Computed values

According to GW (G0W0 from r²SCAN), tetragonal Ga2AlP2Bi [I-4m2] has a calculated band gap of 0.70 eV.
According to PBEsol+SOC, cubic cesium sodium iron chloride has a calculated band gap of 0.67 eV. In experiments on it, the optical gap is 2.1 eV (roughly, at room temperature, by optical absorption and photoluminescence, on a single crystal).
At the DFT-LDA level, hexagonal ordered InTe0.5Se0.5 [P-6m2] shows a calculated band gap of 0.00 eV.
At the HSE12s+SOC level, stannite Cu2HgGeS4 [I-42m] (+3.38% shear strain between [001] and [110]) shows a calculated band gap of 1.42 eV. As measured, unstrained Cu2HgGeS4 (high-temperature orthorhombic, Pmn21) has a band gap of 1.6 eV.